First-principles data

Within MACE-MPA-0 (machine-learned potential), monoclinic Ca₂Ag₂ZnNi₇ in Pm, #6 is found to have a volume of 14.6 Å³ per atom.

Within r²SCAN, ThCr2Si2-type BaPd₂As₂ in I4/mmm, #139 is found to have a volume of 21.4 Å³ per atom.

Within PBEsol+D3(BJ), BiGaO2S in P4mm is found to have a volume of 15.8 Å³ per atom.

Within HSE06, trigonal NaLi₂IrH₆ in P3̄m1, #164 is found to have a volume of 11.6 Å³ per atom.

Within r²SCAN, Nb3TiB2Sn2 in P3m1 is found to have a volume of 16.3 Å³ per atom.

In the lab, Si (Fd-3m) shows a volume of 20.02 Å³/atom (diffraction). cubic Si (silicon) in Pm3̄n, #223 was studied in OFR2, where its volume equals 14.6 Å³ per atom.

Within PBEsol, tetragonal CaPt₂As in I4̄2d, #122 is found to have a volume of 24.6 Å³ per atom.

Within PBEsol, orthorhombic Fe₁₃Ni in Amm2, #38 (remark: doubtful) is found to have a volume of 10.0 Å³ per atom.

Cu2ZnGaTe4 in Ama2 was studied in MACE-MPA-0 (machine-learned potential), where its volume equals 28.2 Å³ per atom.

orthorhombic HfSn₂ in Cmcm, #63 was studied in MS2, where its volume equals 21.8 Å³ per atom.

B5AlP5As in P3m1 (+3% uniaxial strain along [11-20]) was studied in PET-OMat-S (machine-learned potential), where its volume equals 13.7 Å³ per atom.

Within mBEEF, monoclinic CsKLaBiS₄ in P2/m, #10 is found to have a volume of 30.7 Å³ per atom.

Hf6CoGa2 in P-62m (at 4 GPa) was studied in PET-OMat-S (machine-learned potential), where its volume equals 18.6 Å³ per atom.

Within PET-OMat-S (machine-learned potential), trigonal Tc₃Si₂Te₆ in P3̄1c, #163 is found to have a volume of 23.9 Å³ per atom.

tetragonal GdAgOSe in P4/nmm, #129 was studied in r²SCAN, where its volume equals 18.6 Å³ per atom.

Within r2SCAN+D3(BJ), C6H2F4O2 in P21/c is found to have a volume of 10.4 Å³ per atom.